Simulation summary

At the r2SCAN+U level, the NiMnAl$_{2}$O$_{6}$(10$\bar{1}$4) surface (space group R3) (remark: may be polar) shows a surface energy σ of 1.9 J/m2.
According to r2SCAN+rVV10, Sc$_{3}$AsSe$_{3}$ (space group I4$_{1}$32) has an E$_{f}$ of -1.9 eV/atom.
According to r2SCAN+rVV10, Cu$_{2}$CdGeTe$_{3}$S (space group Cm) has a BTE-calculated LTC along the a axis at 300 K using r2SCAN of 4.29 W m⁻¹ K⁻¹, a b-axis lattice thermal conductivity at 300 K from the Boltzmann transport equation with r2SCAN of 3.99 W m⁻¹ K⁻¹, a r2SCAN BTE lattice thermal conductivity along c at 300 K of 3.79 W m⁻¹ K⁻¹, a κ-weighted median phonon MFP (r2SCAN, BTE, 300 K) of 107.4 nm, a directionally averaged lattice thermal conductivity κ$_{l}$ at 300 K for a monoisotopic composition (Peierls–Boltzmann equation, r2SCAN) of 3.94 W m⁻¹ K⁻¹ and a 4-phonon to total scattering rate ratio for heat-carrying modes (phonon BTE, r2SCAN, 300 K) of 14.7 %.
At the Boltzmann equation in r2SCAN+rVV10 level, HgCd2ZnSe4 (space group P-42m) (temperature: 300) shows a mean κ$_{lat}$ at T = 300 K obtained by solving the phonon Boltzmann equation with r2SCAN force constants of 1.28 W m⁻¹ K⁻¹, a r2SCAN BTE phonon thermal conductivity κ$_{ph}$ in the direction of poorest heat conduction at 300 K of 1.23 W m⁻¹ K⁻¹, a max-to-min anisotropy ratio of the phonon thermal conductivity at 300 K from r²SCAN BTE calculations of 1.13, an average frequency-normalised phonon broadening at 300 K from r2SCAN including dispersion interactions of 3.9 % and a wave-like tunneling fraction of the lattice thermal conductivity at 300 K from the Boltzmann transport equation with r2SCAN of 9.01 %.
At the DFT (r2SCAN) level, PbSn$_{3}$As$_{4}$ (space group Cmmm) shows a K$_{0}$ of 69 GPa.
At the DFT (r2SCAN) level, the ferroelectric lithium metatantalate(01$\bar{1}$5) surface shows a surface energy σ of 1.4 J/m2.
According to DFT (r2SCAN), ScAlTeO$_{6}$ (space group P312) (temperature: 300) has a r2SCAN-BTE phonon thermal conductivity at 300 K, maximised over all directions of 15.99 W m⁻¹ K⁻¹, a directionally averaged lattice thermal conductivity κ$_{l}$ at 300 K for a monoisotopic composition (Peierls–Boltzmann equation, r2SCAN) of 14.76 W m⁻¹ K⁻¹, a 4-phonon to total scattering rate ratio for heat-carrying modes (phonon BTE, r2SCAN, 300 K) of 2.0 %, a κ-weighted median phonon MFP (r2SCAN, BTE, 300 K) of 51.0 nm, a BTE-calculated LTC along the a axis at 300 K using r2SCAN of 15.99 W m⁻¹ K⁻¹ and a b-axis lattice thermal conductivity at 300 K from the Boltzmann transport equation with r2SCAN of 15.99 W m⁻¹ K⁻¹.
According to r2SCAN+rVV10, the Ga$_{3}$OCl$_{4}$(010) surface (space group P$\bar{1}$) has an ionization energy of 7.3 eV.
According to DFT (PBEsol), B2 rhodium aluminide has a crystal density of 8.22 g/cm³, an E$_{compound}$ − E$_{competing}$ phases of -171 meV/atom and an electronic density of states at the Fermi level N(E$_{F}$) of 0.23 per eV per atom. In the lab, RhAl (Pm-3m) shows a density of 8.1 g/cm³ (X-ray).
At the DFT (PBEsol) level, CrRu$_{3}$B$_{8}$ (space group Pmm2) shows a magnetic moment per atom of 0.0 μB/atom.
According to hybrid DFT (HSE06), WMoO$_{4}$ (space group P$\bar{1}$) has a cell volume per atom of 11 Å³ per atom.
At the r2SCAN+rVV10 level, scheelite-type sodium bismuth double tungstate (space group I$\bar{4}$) shows an E$_{f}$ of -2.2 eV/atom.
At the DFT (r2SCAN) level, zircon-type hafnium(IV) silicate (temperature: 300) shows a r2SCAN-BTE phonon thermal conductivity at 300 K, maximised over all directions of 22.25 W m⁻¹ K⁻¹, a directionally averaged lattice thermal conductivity κ$_{l}$ at 300 K for a monoisotopic composition (Peierls–Boltzmann equation, r2SCAN) of 20.45 W m⁻¹ K⁻¹, a 4-phonon to total scattering rate ratio for heat-carrying modes (phonon BTE, r2SCAN, 300 K) of 3.2 %, a κ-weighted median phonon MFP (r2SCAN, BTE, 300 K) of 88.9 nm, a BTE-calculated LTC along the a axis at 300 K using r2SCAN of 19.34 W m⁻¹ K⁻¹ and a b-axis lattice thermal conductivity at 300 K from the Boltzmann transport equation with r2SCAN of 19.34 W m⁻¹ K⁻¹. Experiment gives it a thermal conductivity of 11 W/(m K) (polycrystal, 295 K).
At the TASK level, InGa$_{3}$Se$_{4}$ (space group P3m1) shows a computed TASK lowest direct band gap minus fundamental band gap of 0.00 eV.
At the hybrid DFT (HSE06) level, LiDy$_{2}$NbO$_{6}$ (space group R3) (remark: 4f levels left out) shows a computed band gap E$_{g}$ of 5.5 eV.
According to Boltzmann equation in PET-OMat, on a structure that the potential relaxed and DFT didn't, γ-dinickel orthosilicate (temperature: 300) has an average phonon linewidth-to-frequency ratio at 300 K from the Boltzmann transport equation with a machine-learned interatomic potential of 1.08 %, a fractional contribution of the wave-like channel to κ$_{ph}$ at T = 300 K from the BTE using a machine-learning potential (MLP) of 1.89 %, a fraction of the scattering of heat-carrying phonons arising from four-phonon (4ph) processes at 300 K in a Boltzmann transport calculation with a machine learning interatomic potential (MLIP) of 3.4 % and a Λ$_{50}$ at 300 K (phonon BTE, MLIP) of 92.4 nm.